tetragonal WPt4Cu3 (100) [I4/mmm], d_slab = 7.8 Å by HSE06 -> computed VBM–CBM gap 0.0 eV
hexagonal RuIr3 (10-11) [P6_3/mmc], d_slab = 9.6 Å by HSE06 -> computed VBM–CBM gap 0.0 eV
monoclinic NaNiO2 [P2_1/c] by r2SCAN+rVV10 -> computed VBM–CBM gap 0.3 eV
tetragonal Ta2WCo12 [I4/m] by PBEsol+DMFT -> computed VBM–CBM gap 0.0 eV
monoclinic Zn2SeTe (010) [Cm], d_slab = 4.1 Å by LDA -> computed VBM–CBM gap 2.5 eV; vs experiment: bulk ZnSe0.5Te0.5 (alloy, F-43m): band gap = 2.3 eV
orthorhombic ZrSeS [Imma] by mTASK -> computed VBM–CBM gap 0.9 eV; vs experiment: ZrSeS (alloy, P-3m1): band gap = 1.32 eV (optical absorption)
orthorhombic Sr3In2Sn2 [Immm] by HSE06 -> computed VBM–CBM gap 0.0 eV
SrAsO3 [C2/m] by mTASK -> computed VBM–CBM gap 1.1 eV
monoclinic Hf2S3Se [Pm], freestanding sheet, 3 layers thick by HSE06+D3 -> computed VBM–CBM gap 1.6 eV
hexagonal V4GaGeC2 [P-6m2] by r2SCAN -> computed VBM–CBM gap 0.0 eV
tetragonal HfZrCoSi2 (100) [I-4m2], d_slab = 7.6 Å by PBEsol -> computed VBM–CBM gap 0.0 eV
hexagonal LaHBr2 [P6_3/mmc], freestanding sheet, 1L by HSEsol -> computed VBM–CBM gap 5.0 eV
orthorhombic TiCu2 [Cmcm] by WC -> computed VBM–CBM gap 0.0 eV
monoclinic Cu2I3 (010) [Cc], d_slab = 12.3 Å by HSE06 -> computed VBM–CBM gap 0.0 eV
hexagonal Mn3Ge by PBEsol -> computed VBM–CBM gap 0.0 eV; vs experiment: Mn3Ge (phase not stated): band gap = 0 eV (a metal, no gap)
orthorhombic Mg2Cd3S3Se2 (100) [Imm2], d_slab = 4.2 Å by HISS -> computed VBM–CBM gap 3.5 eV
NiIn3 [P42/mnm], (100) surface, 10.1 Å film by PBEsol -> computed VBM–CBM gap 0.0 eV
hexagonal Nb2RhAl3 (10-10) [P6_3/mmc], d_slab = 4.5 Å by HSE06 -> computed VBM–CBM gap 0.0 eV
TiCoP [Pnma] by PBEsol -> computed VBM–CBM gap 0.0 eV
orthorhombic CaB4 [Pnma] by HSE06 -> computed VBM–CBM gap 0.3 eV
orthorhombic YWN3 [Cmcm] by HSE06 -> computed VBM–CBM gap 2.1 eV
tetragonal Cu5Zn2Al (100) [I4/mmm], d_slab = 5.6 Å by HSE12s -> computed VBM–CBM gap 0.0 eV
monoclinic RbAuSeS2 (010) [C2/c], d_slab = 12.4 Å by sX-LDA -> computed VBM–CBM gap 2.2 eV
rhombohedral Au2AgZn4 (10-11) [R-3m], d_slab = 11.1 Å by HSE06 -> computed VBM–CBM gap 0.0 eV